cubic ScB₃N₄ (space group P4̄3m, #215); PET-OMAD-S (machine-learned potential); formation energy from the elements -0.8 eV per atom
monoclinic titanium tantalum molybdenum germanide Ti₆TaMoGe₄ (space group C2/m, #12); LAK (remark: doubtful: it includes the strain energy of another functional's geometry); formation energy from the elements -0.4 eV per atom
trigonal InAl₃N₂As₂ (space group P3m1, #156); r²SCAN; formation energy from the elements -0.5 eV per atom
Au2PtIn (space group I4/mmm); LDA; formation energy from the elements -0.2 eV per atom
orthorhombic nickel silicide Ni₅Si (space group Cmmm, #65); GGA-PBEsol; formation energy from the elements -0.3 eV per atom
PtRuCuAl3 (space group Pmm2); r²SCAN; formation energy from the elements -0.3 eV per atom
3R β-CuCNS (space group R3m); GGA-PBEsol; formation energy from the elements 0.2 eV per atom
KAgCdSeS (space group P-1); HSE; formation energy from the elements -0.8 eV per atom
cubic intermetallic ZrRuCoAl (space group F4̄3m, #216); HSE; formation energy from the elements -0.7 eV per atom
orthorhombic CdBeSSe (space group Pmn2₁, #31); GGA-PBEsol; formation energy from the elements -0.7 eV per atom
CaPtCuSi2 (space group I-4m2); LDA; formation energy from the elements -0.7 eV per atom
Sn3As2Se6 (space group P-3); GGA-PBEsol; formation energy from the elements -0.2 eV per atom
hexagonal molybdenum tantalum aluminum carbide MoTaAlC (space group P6₃mc, #186); BEEF-vdW; formation energy from the elements -0.4 eV per atom
orthorhombic francium palladium oxide FrPdO₂ (space group Cmcm, #63); GGA-PBEsol; formation energy from the elements -0.9 eV per atom
zinc-blende BeS (space group F4̄3m, #216); r²SCAN+rVV10; formation energy from the elements -1.3 eV per atom; vs observed: formation enthalpy -233 kJ/mol (298 K, thermochemical tables)
InGa2Al3As6 (space group P3m1); PBEsol+SOC; formation energy from the elements -0.3 eV per atom